First-principles data

Formula, Space group, experiment, Theory, Volume [Å³/atom]
LaB2C2, No. 140, LaB2C2 (P4/mbm): volume = 11.55 Å³/atom (diffraction), PBE, 11.6